Computed values

PET-OMat-S (machine-learned potential) predicts that monoclinic Ca1 Hf1 Ni4 Si4 (C2/m) has a bulk elastic modulus of 141 GPa.

PBEsol predicts that trigonal Br1 Cu1 F1 Li1 (P3m1) has a mass density of 4.048 g/cm^3, a mean NN distance of 2.071 Å, a unit cell dimension a of 4.097 Å, a length of lattice vector c of 4.780 Å and a ⟨d⟩ from the F site to its 4 NNs of 2.217 Å.

r2SCAN gives tetragonal Si2 Tc2 Th1 (I4/mmm) (+0.8% equibiaxial strain in (001)) a density of electronic states g(E) within roughly 0.2 eV on either side of the Fermi level of 0.774 states/eV per atom and an average in-plane normal stress (+ tensile, − compressive) of 1.614 GPa.

r2SCAN gives trigonal S7 Se1 Sn3 V1 (P3m1) (-1% equibiaxial strain in (0001)) a magnetic moment of 0.09 μ_B/atom.

PBEsol predicts that a 2D sheet of ordered GaTe0.5Se0.5 (both in-plane lattice constants changed by +0.5%) (remark: doubtful) has an ionization potential of 5.45 eV.

PBE+U predicts that inverse spinel Co2SnO4 (Imma) has an average volume per atom of 12.0 Å³/atom.

PBEsol predicts that rhombohedral C1 N1 Nb2 (R-3m) (-1% equibiaxial strain in (10-10)) has a calculated bandgap of 0.00 eV.

PBEsol predicts that InAl3O6 (R-3) has a directionally averaged hole effective mass (harmonic mean) of 1.973 m0, a G_H of 106.6 GPa, a Hill-averaged Young's modulus of 267.6 GPa, a c11 of 403.0 GPa and a c12 of 134.8 GPa.

PBEsol gives SnSi3 (P3m1) (+3.6% uniaxial strain along [1-100], other dimensions held) (remark: without LO-TO splitting) a highest phonon wavenumber at q = 0 (without LO–TO splitting) of 445 cm⁻¹.

GFN1-xTB (tight binding) predicts that a 2D sheet of Pt1 Se2 has a m_e* of 0.44 m0.

SCAN predicts that orthorhombic Ca1 O6 Pt1 Sr1 Zr1 (Pmmm) (remark: doubtful) has a density of electronic states g(E) within roughly 0.2 eV on either side of the Fermi level of 0.136 states/eV per atom.

PBEsol predicts that orthorhombic Cu1 Mg1 Zn1 (Imma) (uniaxial strain ∥ [100]: +2%) has a distance from Mg to its farthest first-shell neighbor of 3.099 Å and a mean transverse normal strain of -0.391 %.

HSE06@PBE predicts that Ba2AgSb (Fm-3m) (+0.5% biaxial strain in the (110) plane) has a calculated bandgap of 0.50 eV.

LDA gives tetragonal Cd1 Pb2 Se1 Te2 (I4mm) (remark: doubtful: it includes the strain energy of another functional's geometry) a formation energy from the elements of -0.33 eV per atom.

SevenNet-0 (machine-learned potential) predicts that TiMoN2 (Pmm2) has a G_H of 119.8 GPa, a Hill-averaged Young's modulus of 325.1 GPa, a Voigt-Reuss-Hill Poisson ratio ν_VRH of 0.356, a polycrystalline longitudinal sound velocity of 8.677 km/s, a S-wave velocity of the polycrystalline material of 4.099 km/s and a Debye temperature from elastic constants of 637.4 K.

PBEsol gives TiSn3S8 (R-3m) a m_e* of 0.57 m0.

PBE gives trigonal B1 In1 N1 Sb1 (P3m1) ((11-20) biaxial strain, ε_∥ = +1.5%, ε_⊥ = 0) a total DOS at the Fermi energy of 0.192 states/eV per atom, an E_strain of 5.221 meV/atom and an average in-plane normal stress (+ tensile, − compressive) of 2.909 GPa.

AM05 predicts that cubic Cr1 Cs1 Li1 O4 (F-43m) (+3% equibiaxial strain in (111)) has a lowest zone-center optical phonon frequency (negative if imaginary) of -37.38 cm⁻¹.

PBE+D3(BJ) predicts that monoclinic ordered Hf0.75Zr0.25S1.75Se0.25 (Cm) has an average volume per atom of 21.9 Å³/atom.

r2SCAN+D3(BJ) gives spinel CdAl2O4 (Fd-3m) a formation energy from the elements of -2.77 eV per atom. Measurements on it find a formation enthalpy of -1917 kJ/mol (298 K, Kubaschewski's thermochemical tables).

PBE gives pre-perovskite PbTiO3 ((001) biaxial strain, ε_∥ = +3%, ε_⊥ = 0) an E_strain of 6.584 meV/atom and an average in-plane normal stress (+ tensile, − compressive) of 2.376 GPa.

r2SCAN gives 3C-SiC (F-43m) (remark: doubtful: it includes the strain energy of another functional's geometry) a total energy with respect to the P3m1 structure of -0.73 meV/atom.

AM05 gives BaCaNb2O6 (P4/mmm) (remark: doubtful) a density of electronic states g(E) within roughly 0.2 eV on either side of the Fermi level of 0.242 states/eV per atom.

PET-OMat-S (machine-learned potential) predicts that Co2NCl (P3m1) has an average volume per atom of 12.9 Å³/atom.

PBEsol predicts that tetragonal Cu1 Mn1 Rb1 S2 (I-4m2) (+0.5% equibiaxial strain in (100)) has a directionally averaged hole effective mass (harmonic mean) of 1.106 m0, a largest local spin magnetic moment μ_spin of 3.615 μ_B, an E_strain of 0.182 meV/atom and an average in-plane normal stress (+ tensile, − compressive) of 0.426 GPa.

PBE gives a 2D sheet of O6 Re1 W1 (both in-plane lattice constants changed by +4.8%) an E_strain of 75.88 meV/atom and an average in-plane stress (tensile positive) of 12.91 N/m.

PBE predicts that monoclinic Ga2 Pd3 Sn2 (Cm) has a mass density of 8.494 g/cm^3, a mean NN distance of 2.636 Å, a unit cell dimension a of 12.50 Å, a lattice parameter b of 4.105 Å, a length of lattice vector c of 5.407 Å and a β angle of the conventional unit cell of 101.2 degrees.

PBEsol predicts that monoclinic Mo2 S8 Sn1 Ti1 (C2/m) has a bulk elastic modulus of 46 GPa.

PBE+D3(BJ) gives trigonal Nb1 S2 (P-3m1) (fixed PtS2 cell) a mean NN distance of 2.467 Å and a ⟨d⟩ from the Nb site to its 6 NNs of 2.467 Å.

PBE predicts that rhombohedral Al4 Cu1 In1 S8 (R3m) (-0.5% equibiaxial strain in (11-20)) has a unit cell dimension a of 7.154 Å, a length of lattice vector c of 17.69 Å, a mass density of 3.433 g/cm^3, a mean NN distance of 2.339 Å, a minimum first-shell distance around Al of 2.310 Å and a distance from Al to its farthest first-shell neighbor of 2.562 Å.

r2SCAN predicts that farringtonite-type Co3P2O8 has a largest local spin magnetic moment μ_spin of 2.750 μ_B. Experimentally, it has an ordered moment of 3.49 μB (single crystal, for Co, 4.2 K, single-crystal neutron diffraction).

PBEsol predicts that tetragonal Co7 Ta1 (P4/mmm) has a mass density of 11.11 g/cm^3, a mean NN distance of 2.447 Å, a unit cell dimension a of 3.540 Å, a length of lattice vector c of 7.078 Å and a ⟨d⟩ from the Ta site to its 12 NNs of 2.554 Å.